Calculated properties

hybrid DFT (HSE06) predicts that triclinic Ge<sub>3</sub>Se<sub>4</sub>O<sub>2</sub> in P1 (-2.4% isotropic strain within the (010) plane) has a calculated E<sub>g</sub> of 2.27 eV. hybrid DFT (HSE06) predicts that tetragonal ZnMnSn in P4/nmm (in the MgMnSn lattice) has a calculated E<sub>g</sub> of 0.00 eV. DFT (LDA) gives orthorhombic Ga<sub>3</sub>Al<sub>2</sub>P<sub>5</sub> in Imm2 a calculated E<sub>g</sub> of 1.45 eV. hybrid DFT (HSE06) predicts that tetragonal ScCuMnGe<sub>2</sub> in I-4m2 has a calculated E<sub>g</sub> of 0.00 eV. hybrid DFT (HSE06) gives rhombohedral RbErTe<sub>2</sub> in R-3m (remark: doubtful) a calculated E<sub>g</sub> of 2.04 eV. hybrid DFT (HSE06) predicts that rhombohedral Al<sub>5</sub>PSb<sub>4</sub> in R3m has a calculated E<sub>g</sub> of 0.92 eV. DFT (r2SCAN) predicts that rhombohedral Hf<sub>2</sub>CAl in R3m has a calculated E<sub>g</sub> of 0.00 eV. hybrid DFT (HSE06) gives chalcopyrite CuBS<sub>2</sub> (+3% [001] uniaxial strain) a calculated E<sub>g</sub> of 3.02 eV. In the lab, unstrained CuBS2 (I-42d) shows a band gap of 3.61 eV (powder, UV-Vis diffuse reflectance). r²SCAN+SOC gives orthorhombic Mg<sub>2</sub>SnZn<sub>2</sub>Te<sub>5</sub> in Imm2 a calculated E<sub>g</sub> of 1.13 eV. hybrid DFT (HSE06) predicts that tetragonal SrGeN<sub>2</sub> in I-42d has a calculated E<sub>g</sub> of 4.03 eV. hybrid DFT (HSE06) gives monoclinic Hf<sub>2</sub>Pt<sub>2</sub>ZnHg in C2/m ((001) biaxial strain, ε<sub>∥</sub> = +1.6%, ε<sub>⊥</sub> = 0) a calculated E<sub>g</sub> of 0.00 eV. hybrid DFT (HSE06) predicts that Ag2GaBSe3S in P1 has a calculated E<sub>g</sub> of 2.11 eV. MVS predicts that trigonal LaZrTaO<sub>6</sub> in P-31c (in the LaTiTaO<sub>6</sub> lattice) has a calculated E<sub>g</sub> of 4.98 eV. HSEsol gives rhombohedral MgHgZn<sub>3</sub>Se<sub>5</sub> in R3m (in the MgHgZn<sub>3</sub>S<sub>5</sub> lattice) a calculated E<sub>g</sub> of 1.57 eV. r²SCAN-L gives hexagonal BaCaBiH in P-6m2 a calculated E<sub>g</sub> of 0.84 eV. HSEsol predicts that monoclinic RhPt<sub>5</sub> in C2/m (+2.4% [100] uniaxial strain) has a calculated E<sub>g</sub> of 0.00 eV. GW (G0W0 from r²SCAN) gives rhombohedral ScSbNi<sub>2</sub>O<sub>6</sub> in R3 (-1.5% isotropic strain within the (11-20) plane) (remark: not the ground state) a calculated E<sub>g</sub> of 4.05 eV. revTPSS gives monoclinic Sr<sub>2</sub>Sn<sub>4</sub>Te<sub>5</sub>S in C2/m a calculated E<sub>g</sub> of 0.61 eV. HSE12 gives cubic Zn<sub>2</sub>PbO<sub>4</sub> in Fd-3m a calculated E<sub>g</sub> of 1.63 eV. hybrid DFT (HSE06) predicts that trigonal HfWPtS<sub>6</sub> in P3m1 has a calculated E<sub>g</sub> of 0.00 eV. SOGGA predicts that Ge3SiC4 in Pm has a calculated E<sub>g</sub> of 0.00 eV. hybrid DFT (HSE06) gives rhombohedral ScYO<sub>3</sub> in R-3 a calculated E<sub>g</sub> of 6.21 eV. In the lab, ScYO3 (amorphous) shows a band gap of 6.0 eV (film). evGW@r²SCAN predicts that cubic aluminium nitride in F-43m (+1.5% [001] uniaxial strain) has a calculated E<sub>g</sub> of 5.51 eV. When unstrained AlN (zinc blende, F-43m) is measured, the band gap is 5.34 eV (indirect). hybrid DFT (HSE06) gives monoclinic WPt<sub>2</sub>Se<sub>4</sub>Te<sub>2</sub> in C2/m a calculated E<sub>g</sub> of 0.00 eV. HSE06+D3(BJ) gives 1T-vanadium(IV) selenide (-2% [0001] uniaxial strain) a calculated E<sub>g</sub> of 0.00 eV. DFT (PBEsol) predicts that orthorhombic mercury(II) metavanadate in Amm2 has a calculated E<sub>g</sub> of 1.15 eV. r²SCAN0 predicts that Mg2Cd3SSe4 in R3m (-0.75% biaxial strain in the (0001) plane) has a calculated E<sub>g</sub> of 2.96 eV. hybrid DFT (HSE06) gives orthorhombic Ga<sub>2</sub>Al<sub>2</sub>N<sub>3</sub>P in Pmm2 a calculated E<sub>g</sub> of 0.54 eV. hybrid DFT (HSE06) predicts that monoclinic BaZnCd in C2/m (in the BaZnIn lattice) has a calculated E<sub>g</sub> of 0.00 eV. DFT (PBEsol) gives rhombohedral ScZn<sub>3</sub>AlO<sub>6</sub> in R3m a calculated E<sub>g</sub> of 2.03 eV. hybrid DFT (HSE06) gives quartz-type germanium(IV) oxide ([1-100]–[11-20] shear strain: +2.25%) a calculated E<sub>g</sub> of 5.45 eV. Experiment gives unstrained GeO2 (hexagonal, quartz type, P3121) a band gap of 6.6 eV. hybrid DFT (HSE06) gives spinel CdIn2O4 in Fd-3m (-1% biaxial strain in the (110) plane) a calculated E<sub>g</sub> of 2.56 eV.